DFT results

formula  space group  system  method  remark  result  lab value
orthorhombic perovskite KNbO3  -  (011) facet  r2SCAN+rVV10  may be polar  surface energy 1.02 J/m2  -
cubic PtSnTe  P2_13, no. 198  -  r2SCAN+rVV10  -  shear modulus 63 GPa; Young's modulus 159 GPa  -
orthorhombic BaNiAl4  Pmma, no. 51  (001) facet, ISPIN = 1  r²SCAN  -  work function 1.92 eV  -
NaCa2IO6  P21/c  (111) surface  r2SCAN+rVV10  -  semilocal ionisation energy 7.49 eV; semilocal electron affinity 3.64 eV  -
lanarkite (Pb2O(SO4))  -  -  the study of doping limits (r2SCAN, against HSE06's band edges)  -  p-type doping limit above the valence-band top 1.06 eV  -
orthorhombic Ti3Ru  Immm, no. 71  -  r²SCAN  -  density 6.48 g/cm³; energy above competing phases 4 meV/atom; cohesive energy 5.52 eV/atom; states at Fermi level 1.02 per eV per atom  -
tetragonal LaCo2Ge2  I4/mmm, no. 139  (001) facet  r²SCAN  -  surface energy 1.26 J/m2  -
I-Cu2MoS4  -  point defect W_Cu  the study of a defect in HSE06 (with r2SCAN+rVV10's lattice and size correction)  -  defect's donor level by HSE06, below the conduction-band bottom 1.09 eV; defect's deepest level by HSE06, from the nearer band edge 0.90 eV  -
monoclinic YIn7N8  Cm, no. 8  -  r²SCAN  -  formation energy -0.29 eV/atom  -
monoclinic NbSe3  P2_1/m, no. 11  (10-3) facet  r2SCAN+rVV10  perhaps lowered by a distortion  surface energy 0.28 J/m2  -
Zr3TaSi2  Fmm2  -  r2SCAN+rVV10  -  formation energy -0.78 eV/atom  -
monoclinic RuIr2Te6  C2/m, no. 12  -  r²SCAN  -  density 9.61 g/cm³; energy above competing phases 16 meV/atom; cohesive energy 4.14 eV/atom; states at Fermi level 0.14 per eV per atom  -
monoclinic Hf5TiN6  C2/m, no. 12  -  r²SCAN  -  density 12.56 g/cm³; energy above competing phases 39 meV/atom; cohesive energy 7.37 eV/atom; states at Fermi level 0.32 per eV per atom  -
monoclinic Zn2MnTa2O8  C2/c, no. 15  -  r²SCAN  -  largest atomic moment 4.17 μB; magnetisation 0.00 T; lead of parallel spins over the best other order -9 meV per magnetic atom  -
orthorhombic RbZnScTe3  Cmcm, no. 63  -  QSGW with the vertex  -  band gap by QSGW with the vertex 2.09 eV; least direct gap by QSGW with the vertex 2.11 eV  -
orthorhombic Cd4Se3S  Pmn2_1, no. 31  point defect Na_Cd  r2SCAN+rVV10, against HSE06's band edges  -  defect's deepest level, from the nearer band edge 0.35 eV; defect's acceptor level, above the valence-band top 0.35 eV; peak energy of the acceptor's emission 1.07 eV  -
CrB-type HfPt  -  -  r²SCAN  -  volume 18.6 Å³/atom  HfPt (Pm-3m): volume = 16.85 Å³/atom (diffraction)
monoclinic Ba2GaGeP  P2_1/m, no. 11  -  r²SCAN  -  bulk modulus 28 GPa  -
UPt2Si  Cmcm  -  r²SCAN  -  magnetic moment 0.00 μB/atom  -
IrTe2  P-3m1  -  r2SCAN+rVV10  -  exfoliation energy 47.0 meV/Å²; exfoliation energy without the dispersion term 27.47 meV/Å²  -
hexagonal NaZnGe  P-6m2, no. 187  (10-13) facet  r²SCAN  perhaps lowered by a distortion  surface energy 0.59 J/m2  -
TiTa3Si2  Fmm2  -  r²SCAN  -  density 11.30 g/cm³; energy above competing phases -8 meV/atom; cohesive energy 6.97 eV/atom; states at Fermi level 0.59 per eV per atom  -
tetragonal LaIrAs  I4_1md, no. 109  -  r²SCAN  -  surface energy of the lowest termination of the easiest face 0.94 J/m²  -
1T-HfTe2  -  -  r2SCAN+D4  -  magnetic moment 0.00 μB/atom  -